Computed values

RhMn3N (Pm-3m), under biaxial strain of +3.6% in the (001) plane
functional: GGA-PBEsol
remark: doubtful
calculated energy gap: 0.00 eV

Sn2AsBr (Amm2)
functional: rev-vdW-DF2
remark: doubtful
electronic density of states near the Fermi level (within about 0.2 eV): 0.141 states/eV per atom

Sr2N (R-3m)
functional: PW91
atomic volume: 29.9 Å^3/atom

ordered PbTe0.5Se0.5 (P4/mmm)
functional: rev-vdW-DF2
bulk elastic modulus: 45 GPa

NbSiC2 (P6_3mc)
functional: PET-MAD-S 1.6 (machine-learned potential)
enthalpy of formation: -0.01 eV atom⁻¹

ReMo3S8 (Pmm2), +1.5% uniaxial strain parallel to [010]
functional: PBE+D3(BJ)
calculated energy gap: 0.00 eV

VZrC2 (R-3m), -1.2% uniaxial strain parallel to [11-20]
functional: GGA-PBE
length of lattice vector c: 15.39 Å
mass density: 6.348 g/cm³
mean nearest-neighbour distance: 2.173 Å
min. C–1NN distance: 2.133 Å
d_max from C to its first coordination shell: 2.302 Å
average lateral strain: 0.270 %

SnZnLa6C2 (P4/mmm)
functional: SevenNet-l3i5 (machine-learned potential)
atomic volume: 28.5 Å^3/atom

Al5In2 (C2/m), under biaxial strain of +0.5% in the (100) plane
functional: LDA
a-axis lattice constant: 8.899 Å
lattice constant b: 2.980 Å
length of lattice vector c: 10.01 Å
mass density: 4.577 g/cm³
mean nearest-neighbour distance: 2.772 Å
min. Al–1NN distance: 2.711 Å

SnTiCaSrO6 (I-4)
functional: SevenNet-0 (machine-learned potential)
atomic volume: 12.6 Å^3/atom

ordered InSb0.5As0.5 (P-4m2)
functional: GGA-PBEsol
bulk elastic modulus: 47 GPa

InYN2 (R-3m), in the ScInN2 lattice
functional: PET-OMat-S (machine-learned potential)
polycrystalline shear modulus in the Voigt-Reuss-Hill approximation: 112.8 GPa
Hill Young's modulus EH: 294.5 GPa
single-crystal elastic constant C11: 425.0 GPa
single-crystal elastic constant C12: 179.5 GPa
single-crystal elastic constant C13: 176.1 GPa
single-crystal elastic constant C33: 367.4 GPa

Cd2HgSeTe2 (I-4m2)
functional: LDA
enthalpy of formation: -0.34 eV atom⁻¹

CuAu-ordered GaP0.5As0.5, under biaxial strain of -1% in the (100) plane
functional: LDA
calculated energy gap: 1.03 eV
measured: unstrained GaP0.5As0.5 (alloy, F-43m): band gap 2.0 eV (300 K)

ordered GaP0.375As0.375Sb0.25 (Pm)
functional: GFN1-xTB (tight binding)
θD from the mean sound velocity: 285.1 K

ordered GeZr0.5Ti0.5O3 (P4mm)
functional: MACE-MPA-0 (machine-learned potential)
remark: without LO-TO splitting
top zone-centre optical mode: 847 cm⁻¹